Calculated properties

LDA gives Mn<sub>3</sub>Co<sub>3</sub>Ni<sub>2</sub> [No. 71] a theoretical VBM–CBM gap of 0.0 eV. OFR2 predicts that Ag<sub>2</sub>CdGeSeTe<sub>3</sub> [No. 39] (Cm order with 42% unlike pairs) (remark: doubtful: it includes the strain energy of another functional's geometry) has an E<sub>form</sub> of -0.2 eV atom⁻¹. r²SCAN gives MgTi<sub>3</sub>Co<sub>4</sub> [No. 166] (remark: doubtful) an E<sub>form</sub> of -0.3 eV atom⁻¹. PET-OMat-S (machine-learned potential) predicts that LuMgF<sub>5</sub> [No. 15] has a G<sub>Hill</sub> of 40.64 GPa, a VRH-averaged elastic modulus E of 105.6 GPa, a Voigt-Reuss-Hill Poisson ratio ν<sub>VRH</sub> of 0.299, a polycrystalline longitudinal sound velocity of 5.309 km/s, a transverse acoustic velocity v<sub>T</sub> in polycrystalline form of 2.843 km/s and a Debye temperature Θ<sub>D</sub> from the average sound velocity of 393.3 K. MACE-MPA-0 (machine-learned potential) gives Mg7Tl [P-6m2] a compression modulus of 35 GPa. LDA gives VCu [No. 221] a DOS near E<sub>F</sub> (about ±0.2 eV) of 1.103 states/eV per atom and a ⟨v<sub>F</sub>⟩ of 2.182 10⁵ m/s. HSE06 gives wurtzite-stannite copper cadmium germanium sulfide (+0.8% uniaxial strain along [001]) a theoretical VBM–CBM gap of 1.8 eV. Measurements on unstrained Cu2CdGeS4 (orthorhombic wurtzite-like, Pmn21) find a band gap of 2.05 eV (quoted from earlier experiment). MACE-MPA-0 (machine-learned potential) predicts that ScZrP2 [R-3m] has a C44 of 102.3 GPa, a Voigt-Reuss-Hill Poisson ratio ν<sub>VRH</sub> of 0.199, a polycrystalline longitudinal sound velocity of 6.982 km/s, a transverse acoustic velocity v<sub>T</sub> in polycrystalline form of 4.282 km/s and a Debye temperature Θ<sub>D</sub> from the average sound velocity of 533.8 K. PBEsol predicts that NaAg<sub>2</sub>AlF<sub>6</sub> [No. 225] (at 6 GPa) has a CBM effective mass of 0.45 m0. WC predicts that TiPtNi<sub>2</sub>Si<sub>4</sub> [No. 6] (-1% uniaxial strain along [001]) has a V/N of 14 Å3/atom. PBEsol gives SnSiGeO<sub>6</sub> [No. 1] (+2.4% biaxial strain in the (010) plane) (remark: doubtful) a directional harmonic mean hole mass ⟨1/m<sub>h</sub>*⟩⁻¹ of 5.053 m0. r²SCAN gives Cr<sub>2</sub>Co<sub>3</sub>Cu [No. 123] a magnetization M of 0.4 μB per atom. MACE-MPA-0 (machine-learned potential) gives Y<sub>3</sub>Ta<sub>2</sub>N<sub>5</sub>O<sub>2</sub> [No. 139] (remark: without LO-TO splitting) a highest-frequency Γ mode without LO–TO splitting of 948 1/cm. vdW-DF-C09 gives RbAuF<sub>6</sub> [No. 148] an E<sub>form</sub> of -1.6 eV atom⁻¹. HSE12s predicts that Sr2GeO2S2 [C2/m] has a theoretical VBM–CBM gap of 3.4 eV. PBEsol gives Y<sub>2</sub>Li<sub>2</sub>In [No. 127] (on the lattice of Y2Cu2In) a DOS near E<sub>F</sub> (about ±0.2 eV) of 1.234 states/eV per atom.